DFT results

RbCoF4 (space group C2/c, no. 15) was studied in r²SCAN+U, where its volume equals 14.8 Å³ per atom.

Within r²SCAN, Na3GaP2 (space group I-42d, no. 122) is found to have a net moment of 0.00 μB per atom.

Within HSE, ThSiO4 (space group I41/amd) is found to have a calculated band gap of 6.92 eV.

RbBiF6 (space group Fm-3m, no. 225) was studied in DD-r²SCANH with spin-orbit coupling, where its calculated band gap equals 10.35 eV.

Cs2YbZnF6 (space group Fm-3m, no. 225) was studied in r²SCAN+rVV10, where its density equals 6.16 g/cm³, its energy above competing phases equals 50 meV/atom and its cohesive energy equals 4.31 eV/atom.

CaNbO2N (space group I2_12_12_1, no. 24) was studied in HSE, where its calculated least direct gap equals 1.87 eV.

Within r²SCAN, KGdSc4S6 (space group P-3m1, no. 164) is found to have an energy of formation of -2.10 eV per atom.

Within r²SCAN+U, CoSeO3·H2O (space group P2_1, no. 4) is found to have a largest atomic moment of 2.61 μB, a magnetisation of 0.00 T and a lead of parallel spins over the best other order of -7 meV per magnetic atom.

Within r²SCAN+rVV10, Eu2Pd6P3 (space group P-62m, no. 189) (remark: the magnetic order is undecided) is found to have a largest atomic moment of 6.65 μB, a magnetisation of 0.82 T, a size of the spin polarisation at Fermi level of 47 % and a lead of parallel spins over the best other order of 0.0 meV per magnetic atom.

V4OF6 (space group P4/mmm, no. 123) was studied in r²SCAN+U, where its energy above competing phases equals 345 meV/atom.

CaNiMn2O6 (space group Cmmm, no. 65) was studied in r²SCAN+U (remark: the magnetic order is undecided), where its net moment equals 0.60 μB per atom.

Within r²SCAN+U, Sr4Fe2Ru2O11 (space group I4/mmm, no. 139) is found to have a net moment of 0.00 μB per atom.

Within r²SCAN, Rh3PtAl4 (space group I4/mmm) is found to have a density of 9.39 g/cm³, an energy above competing phases of 40 meV/atom, a cohesive energy of 5.66 eV/atom and a states at Fermi level of 0.26 per eV per atom.

Th6O6Te5Cl2 (space group I4mm, no. 107) was studied in r²SCANh, where its band gap by r2SCANh equals 0.90 eV.

Within r²SCAN+U, Eu2MgIn (space group Fm-3m, no. 225) is found to have an energy of the trivalent state above the divalent one of 0.86 eV per ion and a shrinkage in volume from the divalent to the trivalent state of 14.0 %.

Within GGA-PBE, In2ZrF6 (space group C2/c, no. 15) is found to have a calculated least direct gap of 3.36 eV.

Rb2ZnS2 (space group Ibam, no. 72) was studied in r²SCAN, where its volume equals 28.9 Å³ per atom.

RuIrBr6 (space group P-31m) was studied in r²SCAN+rVV10, where its density equals 5.96 g/cm³ and its cohesive energy equals 3.25 eV/atom.

Within r²SCAN, Cs2Al2As2O7 (space group Imm2, no. 44) is found to have a density of 3.94 g/cm³, an energy above competing phases of -44 meV/atom and a cohesive energy of 4.94 eV/atom.

Within r²SCAN, Y2HgTe4 (space group Pm) is found to have a calculated band gap of 0.88 eV.

Within r²SCAN, SrCuScS3 (space group Cmcm, no. 63) is found to have a volume of 20.1 Å³ per atom.

ScTaN2 (space group R-3m) (no spin) was studied in r²SCAN, where its volume equals 10.8 Å³ per atom.

Within GGA-PBE, BaMgPt (space group Pnma) is found to have a shear modulus of 17 GPa and a Young's modulus of 44 GPa.

NbReO6 (space group P1, no. 1) was studied in r²SCAN+U, where its volume equals 13.8 Å³ per atom.

Within r²SCAN, KCuMnS2 (space group P4_2/mmc, no. 131) is found to have a volume of 20.4 Å³ per atom.

the CsCl-type LaZn(111) surface (space group Pm-3m, no. 221) was studied in r²SCAN, where its surface energy equals 0.98 J/m².

YPtSi (space group Pnma, no. 62) was studied in r²SCAN+rVV10, where its net moment equals 0.00 μB per atom.

Within HSE, stannite-type Cu2ZnSiS4 is found to have a calculated least direct gap of 2.53 eV, a density of 3.96 g/cm³ and an energy above competing phases of 8 meV/atom. When Cu2ZnSiS4 (wurtz-stannite, Pmn21) is measured, the smallest direct gap is 3.32 eV (300 K). When Cu2ZnSiS4 (α, orthorhombic) is measured, the density is 3.964 g/cm³ (X-ray density).

RbCuF4 (space group Cmcm, no. 63) was studied in r²SCAN, where its volume equals 14.5 Å³ per atom.

Within r²SCAN, BaBe2P2 (space group I4/mmm, no. 139) is found to have a shear modulus of 50.4 GPa and a Young's modulus of 122 GPa.

La2Al2I (space group P6_3/mmc, no. 194) was studied in GGA-PBE, where its volume equals 29.7 Å³ per atom. As measured, it has a volume of 29.14 Å³/atom (diffraction).

Ce2Pt8Zn9 (space group R-3m) was studied in GGA-PBE, where its density equals 12.88 g/cm³, its energy above competing phases equals 93 meV/atom, its cohesive energy equals 3.87 eV/atom and its states at Fermi level equals 0.78 per eV per atom.